DFT results

r2SCAN meta-GGA gives BaSn2F6 (space group Immm) a theoretical density of 5.120 g/cc, an average distance from each atom to its closest neighbor of 2.464 angstrom, a unit-cell edge length a of 4.268 angstrom, a unit cell dimension b of 5.896 angstrom, a cell parameter along the c axis of 12.60 angstrom and an avg. NN distance at the Sn site (8 neighbors) of 2.543 angstrom.
r2SCAN meta-GGA gives CuSbSn (space group #129) a ΔEf of 0.1 eV atom⁻¹.
r2SCAN+SOC predicts that LaCoZn intermetallic (space group #187) (remark: doubtful: a missing or small moment may come from starting with too little spin, or none) has a N(E) within ~0.2 eV of EF of 0.781 states/eV per atom.
HSE06 hybrid DFT gives Pb2HfZrO6 (lead hafnium zirconium oxide) (space group #1) (at 1.5 GPa) (remark: without LO-TO splitting) a highest optical phonon frequency at Γ of 788 1/cm.
r2SCAN meta-GGA predicts that Ca3Y intermetallic (space group #221) has a frequency of the lowest Γ-point optical mode (negative values denote imaginary frequencies) of 116.2 1/cm, an e-ph coupling constant of 0.322 and an electron mean free path λ (300 K) of 5.629 nm.
PET-MAD-S 1.6 (machine-learned potential) gives BaMg2Ag2 intermetallic (space group #139) a B0 of 41 GPa.
r2SCAN meta-GGA gives AlBP2 (space group P3m1) a frequency of the lowest Γ-point optical mode (negative values denote imaginary frequencies) of 138.5 1/cm, a Tr(κL)/3 at 300 K of 57.93 W m-1 K-1, an in-plane (⊥ c) lattice thermal conductivity at 300 K of 58.87 W m-1 K-1, a lattice thermal conductivity parallel to c (300 K) of 56.05 W m-1 K-1 and an average κL at 300 K (isotopically pure) of 58.74 W m-1 K-1.
r2SCAN meta-GGA predicts that CaBiAsO6 (space group P312) (-0.5% biaxial strain in the (11-20) plane) has a static dielectric constant ε0 of 11.
r2SCAN meta-GGA gives AgCu2VSe4 (silver copper vanadium selenide) (space group #111) an atomic volume of 24 Å^3/atom.
SCAN predicts that Zr2PdSb3 (space group P-4m2) (-1.5% biaxial strain in the (001) plane) has a calculated bandgap energy of 0.0 eV.
optB88-vdW predicts that WC-type tantalum nitride ((10-10) biaxial strain, ε = +1.5%) (remark: without LO-TO splitting) has a highest optical phonon frequency at Γ of 503 1/cm.
HSE06 hybrid DFT gives InGaAl2P4 (indium gallium aluminum phosphide) (space group #38) a calculated bandgap energy of 2.2 eV.
r2SCAN meta-GGA predicts that TiTa2Nb3 intermetallic (space group #123) (uniaxially strained by +1.5% along [110]) has a N(E) within ~0.2 eV of EF of 1.620 states/eV per atom, a strain energy of 1.001 meV/atom and a uniaxial stress σ (positive in tension) of 1.248 GPa.
WC predicts that MgSc2Al (space group Fm-3m) (on the lattice of MgY2Al) has a N(E) within ~0.2 eV of EF of 0.814 states/eV per atom and a Fermi-surface average of vF of 2.952 10⁵ m/s.
r2SCAN meta-GGA gives hcp strontium a longitudinal wave speed cL in a polycrystal of 2.863 km s⁻¹, a polycrystalline transverse sound velocity of 1.607 km s⁻¹ and a Debye temperature ΘD from the average sound velocity of 138.3 K. Experimentally, Sr (Fm-3m) has a longitudinal speed of sound of 2780 m/s (293 K) and a transverse speed of sound of 1.45 km/s. Experimentally, Sr (fcc) has a Debye temperature of 147 K (low-temperature value).
r2SCAN meta-GGA gives Rb2LiBiCl6 (rubidium lithium bismuth chloride) (space group #225) an atomic volume of 29 Å^3/atom.